| formula | space group | case | method | result | observed |
|---|---|---|---|---|---|
| IrRh2Co9 | P-62m | +0.75% biaxial strain in the (0001) plane | LDA | net spin moment 1.3 Bohr magnetons per atom | - |
| ordered Sn0.5Ge0.5TiO4 | Pmmm | uniaxial strain ∥ [001]: -0.8% | PBE | electron band mass 0.48 m_0 | - |
| Al2SbAs | Ima2 | - | PBEsol | density ρ 3.998 g/cm^3; mean NN distance 2.522 Å; unit-cell edge length a 8.378 Å; b-axis lattice constant 8.387 Å; unit-cell edge length c 11.85 Å | - |
| BiFeO3 | R3m | at 16 GPa | PBEsol | V/N 10 Å^3/atom | BiFeO3 (R3c) at ambient pressure: volume = 12.40 Å³/atom (10 K, diffraction) |
| ordered MoSSe0.5Te0.5 | P3m1 | biaxial ε∥ = +1.5%, (0001) plane | PBE+D3(BJ) | lowest optical phonon frequency at Γ (imaginary shown as negative) 32.33 cm⁻¹ | - |
| Sn2CGe | Pmn21 | P = 2 GPa | PET-OMat-S (machine-learned potential) | V/N 22 Å^3/atom | - |
| ordered Sn0.25Si0.25Ge0.5 | I-42d | - | HSE06@PBE | theoretical energy gap 1.0 eV | - |
| Ni5Fe2 | C2/m | biaxial ε∥ = +1.5%, (001) plane | SevenNet-l3i5 (machine-learned potential) | E_strain 2.530 meV per atom; mean in-plane stress σ∥ (positive = tensile) 2.375 GPa | - |